{"formula": "CaHfO6SrTi", "sg": "F-43m", "xc": "DFT-PBE", "volume per atom [Å^3/atom]": 13}
{"formula": "YSc2AlN4", "sg": "C2/m", "xc": "DFT (LDA)", "ΔEf [eV atom⁻¹]": -2.2}
{"formula": "rock-salt BaSe", "sg": "Fm-3m", "case": "ε_biax = +1.5% in the (001) plane", "xc": "DFT-PBEsol", "lowest optical phonon frequency at Γ (imaginary shown as negative) [1/cm]": 94.80, "average high-frequency dielectric constant": 5.493, "measured": "unstrained BaSe (rock-salt, Fm-3m): electronic permittivity 4.97"}
{"formula": "1T-Se2Sn", "case": "under uniaxial strain of +0.5% in the [1-100] direction", "xc": "DFT (LDA)", "calculated minimum direct energy gap [eV]": 0.590, "measured": "unstrained Se2Sn (CdI2 type, P-3m1): smallest direct gap 1.97 eV (single crystal, 77 K, allowed direct transitions, optical absorption edge)"}
{"formula": "CuSe4V2", "sg": "Fd-3m", "xc": "SevenNet-l3i5 (machine-learned potential)", "remark": "not the ground state", "volume per atom [Å^3/atom]": 20}
{"formula": "1T-HfSe2", "sg": "P-3m1", "case": "shear strain of +1.2% between the [11-20] and [0001] directions", "xc": "DFT-PBE", "calculated minimum direct energy gap [eV]": 1.348, "measured": "unstrained HfSe2 (1T, P-3m1): smallest direct gap 2.02 eV (reflectivity)"}
{"formula": "SeSn2Te", "case": "2D sheet, ε_biax = +2% in plane", "xc": "DFT-PBEsol", "remark": "doubtful: the k-points may have missed a band edge, or a crossing of bands", "IP [eV]": 4.3}
{"formula": "Fe2CoPd5", "sg": "P4/mmm", "case": "-1.5% biaxial strain in the (100) plane", "xc": "EAM (force field)", "volume per atom [Å^3/atom]": 13}
{"formula": "Al2As2CoFe", "sg": "R-3m", "case": "ε_biax = +1% in the (11-20) plane", "xc": "DFT-PBE", "density of electronic states g(E) within roughly 0.2 eV on either side of the Fermi level [states/eV per atom]": 0.688, "spin polarization near the Fermi level [%]": -33.99, "maximum local spin moment [μB]": 0.426, "strain-induced change in total energy [meV per atom]": 1.805, "direction-averaged in-plane stress σip (positive for tension) [GPa]": 1.943}
{"formula": "AlGa2N3", "sg": "P-3m1", "xc": "hybrid DFT (HSE06)", "calculated minimum direct energy gap [eV]": 3.798, "measured": "AlGa2N3 (alloy, P63mc): band gap 4.09 eV (film, photoluminescence peak)"}
{"formula": "GeO3Ti", "sg": "Pm-3m", "xc": "DFT-PBEsol", "bulk elastic modulus [GPa]": 197}
{"formula": "Fe4LaSc", "sg": "F-43m", "xc": "DFT-PBEsol", "net spin moment [Bohr magnetons per atom]": 1.1}